Crystal; Space group; System; measured; Functional; Remark; Result
AlN; -; biaxially strained by +1% in the (0001) plane, cell otherwise fixed; unstrained AlN (adamantine, P63mc): band gap = 6.2 eV (300 K); HSE06@PBE; -; calculated smallest valence-to-conduction band gap at the same k-point 5.279 eV
LiF; -; at 20 GPa; LiF (Fm-3m) at ambient pressure: highest zone-centre phonon = 305.2 cm⁻¹; PET-OMAD-S (machine-learned potential); without LO-TO splitting; highest Γ-point phonon frequency 429 cm⁻¹
Cu3Pt; Pm-3m; -; -; GGA-PBEsol; -; V/N 12.3 Å3/atom
CuAu-ordered GaP0.5As0.5; -; (001)-plane biaxial strain: +1.5%; unstrained GaP0.5As0.5 (alloy, F-43m): band gap = 2.05 eV; GW (G₀W₀@PBE); -; calculated E_gap 1.62 eV
NaCl-type ScAs; -; (001)-plane biaxial strain: +2.4%; unstrained ScAs (Fm-3m): resistivity = 219 μΩ cm (powder, 300 K, four-lead); GGA-PBEsol; -; ρ(300 K) 17.0 μΩ cm
tetragonal GaAl2BN4; #121; (100)-plane biaxial strain: -0.8%; -; GGA-PBEsol; -; "length of lattice vector c 8.253 Å; density ρ 4.261 g/cm³; average distance from each atom to its closest neighbor 1.716 Å; shortest bond length from Ga to its first coordination sphere 1.968 Å; longest Ga bond length in the first coordination shell 1.968 Å; perpendicular strain ε_⊥ along the (100) normal 0.750 %"
tetragonal AgMo; #129; -; -; PET-OMAD-S (machine-learned potential); -; "elastic stiffness constant C44 47.17 GPa; ν_VRH 0.368; speed of sound (longitudinal, polycrystalline) 4.654 km/s; transverse wave speed c_T in a polycrystalline solid 2.123 km/s; elastic-constant Debye temperature T_D 281.7 K"
B2 MgAu; Pm-3m; -; volume = 17.31 Å³/atom (diffraction); r²SCAN; -; V/N 17.5 Å3/atom